Calculated properties

In the lab, SiO2 (P3221) shows a volume of 12.55 Å³/atom (diffraction). Within r2SCAN, quartz (SiO2) (space group P3_221) is found to have a volume per atom of 12.6 Å³ per atom.

Be3NiCo (space group I4mm) was studied in r2SCAN, where its volume per atom equals 8.4 Å³ per atom.

BiHf2S (space group P6_3/mmc) was studied in r2SCAN, where its volume per atom equals 20.9 Å³ per atom.

Li2YScGe2 (space group P-4m2) was studied in r2SCAN, where its volume per atom equals 22.3 Å³ per atom.